Calculated properties

Formula, Symmetry, System, observed, Method, Result
Pd2Y3, #148, -, -, r2SCAN+D3(BJ)-ATM, density of states within about 0.4 eV of the Fermi level 0.943 states/eV per atom
AgZrHf, #107, "(110)-oriented surface, 11.3 Å film", -, HISS, work function 3.78 eV
MgScNi, Cmcm, "(001) surface, 7.5 Å film", -, r2SCAN+rVV10, work function 3.70 eV
Mo2Nb2S7Se, #6, "point defect V_S⁰ (site 6 of 7), 24-atom cell", -, rVV10, density of states within about 0.4 eV of the Fermi level 0.534 states/eV per atom
Ir5Al6, C2/m, "Zn substituting for Al (12-fold site), 1 in 18", -, PBEsol, substitution energy 1.12 eV
MoW2Ta3, #6, -, -, r2SCAN, density of states within about 0.4 eV of the Fermi level 0.722 states/eV per atom
WTi2, #139, -, -, PBEsol, volume 16.1 Å³/atom
LaCa6Te8, #139, "point defect La_i⁰, 30-atom cell", -, TM, density of states within about 0.4 eV of the Fermi level 0.170 states/eV per atom
NiPtTi2Si2, #160, "point defect V_Ti⁰ (10-fold site), 24-atom cell, from the pure elements", -, PET-OMAD-S (machine-learned potential), formation energy 4.09 eV
chalcopyrite GaCuTe2, -, -, "a = 6.019, c = 11.931 Å (polycrystal, 99% dense, powder XRD), density 5.99 g/cm³ (chalcopyrite)", PBEsol, lattice constant a 5.988 Å; lattice constant c 11.96 Å; density 6.017 g/cm³; mean distance to the nearest neighbour 2.567 Å; shortest distance between two atoms 2.542 Å
HfNi2Si2, I4/mmm, "Cd substituting for Hf, 1 in 5", -, r2SCAN+SOC, density of states within about 0.4 eV of the Fermi level 0.494 states/eV per atom
NbTa4TiC6, #25, -, -, PBEsol, density of states within about 0.4 eV of the Fermi level 0.320 states/eV per atom